Simulation summary

When In4As3N (P-43m) is calculated with DFT (LDA), the cell volume per atom is 24.0 Å³/atom.

We ran DFT-PBE on Cd5SSe2Te2 (R3m, #160) (uniaxially strained by +1% along [0001]) and found that its cell volume per atom is 31.6 Å³/atom.

When Li5SbO (F-43m, #216) is calculated with DFT-PBEsol, the cell volume per atom is 16.3 Å³/atom.

When SnGe4SeTe4 (Cm, #8) (+2% isotropic strain within the (010) plane) is calculated with PET-OMAD-S (machine-learned potential), the cell volume per atom is 27.0 Å³/atom.

When hcp elemental rhodium (P6_3/mmc, #194) is calculated with MEAM (force field), the cell volume per atom is 13.7 Å³/atom. Experiment gives Rh (Fm-3m) a volume of 13.75 Å³/atom (diffraction).

We ran MACE-MPA-0 (machine-learned potential) on NbP (I41md) (at 5 GPa) and found that its cell volume per atom is 15.2 Å³/atom.

We ran AM05 on HfSiC2 (P6_3mc, #186) and found that its cell volume per atom is 13.0 Å³/atom.

We ran DFT-PBEsol on Y3In2Al2GaN8 (Cm, #8) (uniaxially strained by +2.4% along [100]) and found that its cell volume per atom is 12.1 Å³/atom.

When Ni2CuAl3 (Pm) is calculated with MACE-MPA-0 (machine-learned potential), the cell volume per atom is 12.9 Å³/atom.

When tantalum(IV) carbide (P6_3mc, #186) is calculated with DFT-PBEsol, the cell volume per atom is 13.8 Å³/atom. Experiment gives TaC (Fm-3m) a volume of 11.04 Å³/atom (diffraction).

We ran PBE+D3(BJ) on tantalum(IV) selenide (P6_3/mmc, #194) and found that its cell volume per atom is 21.5 Å³/atom. In experiments on it, the volume is 21.58 Å³/atom (diffraction).

We ran SevenNet-0+D3(BJ) (machine-learned potential) on LuSbO4 (P2_12_12, #18) and found that its cell volume per atom is 12.5 Å³/atom.